Simulation summary

Q: What does r2SCAN give for B$_3$P$_2$Sb (Imm2) (under 6 GPa pressure)?
A: The lowest q = 0 optical phonon frequency ν$_{opt}$ (minus sign if imaginary) is 183.6 1/cm, the mean phonon thermal conductivity κ$_{ph}$ at a temperature of 300 K is 175.7 W/(m·K) and the mean κ$_{lat}$ of the monoisotopic crystal at T = 300 K is 197.7 W/(m·K).

Task: estimate the PBEsol result for GaZnLa (Ima2) (in the unit cell of LaZnAl).
Answer: electron-phonon coupling strength λ 0.275 and electron mean free path λ (300 K) 6.627 nm

As measured, unstrained AlLaO3 (R-3c) has a band gap of 5.6 eV (single crystal, optical measurement).
Q: What does B3LYP give for rhombohedral perovskite AlLaO$_3$ (+2.4% (10$\bar{1}$0) biaxial strain)?
A: The calculated bandgap energy is 5.65 eV.

Q: What does PBEsol give for Pt$_2$Ge$_2$TeS (P2$_1$) (remark: doubtful: the gap is so narrow that the bands may be inverted)?
A: The m$_h$* (harmonic average over directions) is 0.207 m_0.